First-principles data

DFT (r2SCAN) run on PtInSn (No. 216) finished: calculated band gap = 0.00 eV
r2SCAN+D4 run on Si2H4Cl3 (No. 1) finished: energy above competing phases = 126 meV/atom
r2SCAN+U run on MgCrP2O7 (No. 5) (remark: the magnetic order is undecided) finished: magnetic moment = 0.00 μB per atom
r2SCAN+rVV10 run on W3Mo2Se6Cl6 (No. 157) finished: volume = 21.6 Å³ per atom
DFT (r2SCAN) run on RhGe3AsP2 (Cm) finished: volume = 18.5 Å³ per atom
DFT (r2SCAN) run on wurtz-stannite Cu2MnSiS4 finished: largest atomic moment = 4.17 μB, magnetisation = 0.00 T, lead of parallel spins over the best other order = -6 meV per magnetic atom; vs experimental value: ordered moment = 4.1 μB (for Mn, 2 K, neutron powder diffraction)
r2SCAN+rVV10 run on Rb2LiVI6 (C2/m) (remark: the magnetic order is undecided) finished: largest atomic moment = 1.95 μB, magnetisation = 0.00 T, lead of parallel spins over the best other order = 0.0 meV per magnetic atom
r2SCAN+rVV10 run on Na4MoFe2As4 (No. 121) finished: density = 4.41 g/cm³, cohesive energy = 3.39 eV/atom